* Nb$_{3}$N in Pnma, (001) facet: DFT-r2SCAN E$_{vac}$ − E$_{F}$ 3.5 eV
* PbSr$_{6}$GeO$_{2}$ in R32, (10$\bar{1}$4) facet: DFT-r2SCAN E$_{ad}$ (intact NH$_{3}$, r2SCAN) -0.68 eV
* Ta$_{4}$Er$_{3}$Ho$_{3}$B$_{20}$ in Cmmm, (512) facet: r²SCAN+rVV10 E$_{vac}$ − E$_{F}$ 3.8 eV
* Bi$_{6}$Ca$_{4}$O$_{13}$ in Amm2: DFT-HSE06 net magnetic moment μ 0.0 Bohr magnetons per atom
* NpAgO$_{4}$ in Cmmm: DFT-r2SCAN ρ 7.75 g/cm^3, signed distance to the hull of all other phases (positive above) 25 meV/atom, cohesive energy 5.12 eV atom⁻¹
* Ga$_{8}$Pt$_{8}$Ta$_{7}$Hf in F$\bar{4}$3m: DFT-r2SCAN formation enthalpy -0.7 eV atom⁻¹
* Al$_{7}$ZnRu$_{5}$ in P$\bar{1}$, (2$\bar{1}$3) facet: DFT-r2SCAN surface formation energy 2.0 J m⁻²
* Li$_{2}$Cs$_{3}$GeAsP$_{2}$ in Cmcm: DFT-HSE06 calculated direct band gap 1.63 eV, bandgap calculated with spin–orbit coupling (SOC) 1.58 eV
* Be$_{3}$Zn$_{24}$S$_{26}$ in Cm: DFT-r2SCAN ρ 3.93 g/cm^3, signed distance to the hull of all other phases (positive above) 66 meV/atom, cohesive energy 3.26 eV atom⁻¹
* vanadium pentoxide (V$_{2}$O$_{5}$) in P4/nmm: DFT-r2SCAN formation enthalpy -2.4 eV atom⁻¹ [observed: V2O5 (Pmmn): formation enthalpy = -1551 kJ/mol (powder, 298 K, standard enthalpy quoted from the CRC Handbook)]
* AlGaCo$_{6}$B$_{6}$ in Cmcm: DFT-r2SCAN (remark: the magnetic order is undecided) largest site-resolved magnetic moment 0.41 μ_B, μ$_{0M}$ 0.00 T, absolute spin polarisation at the Fermi level 0.00 %, lowest energy among non-FM spin configurations, referenced to FM 0.0 meV per magnetic atom
* MnHgTeO$_{6}$ in P$\bar{3}$1c: DFT-HSE06 calculated band gap E$_{g}$ 3.1 eV
* MnCoS$_{2}$ in I$\bar{4}$2d: DFT-HSE06 calculated band gap E$_{g}$ 2.3 eV
* MnP-type palladium monosilicide in Pnma, (111) facet: DFT-r2SCAN surface formation energy 1.3 J m⁻²
* Nd$_{2}$SeS$_{2}$ in Pnma: an optimally tuned hybrid (PBE-based) (remark: 4f levels left out) calculated direct–fundamental bandgap difference (optimally tuned hybrid functional) 0.00 eV, optimally tuned short-range exact-exchange fraction 32.5 %, spread Ω of the Wannier function used in the optimal tuning 2.92 Å²
* Bi$_{2}$TeO$_{6}$ in P4$_{2}$/mnm: DFT-r2SCAN ρ 7.98 g/cm^3, signed distance to the hull of all other phases (positive above) 86 meV/atom, cohesive energy 3.83 eV atom⁻¹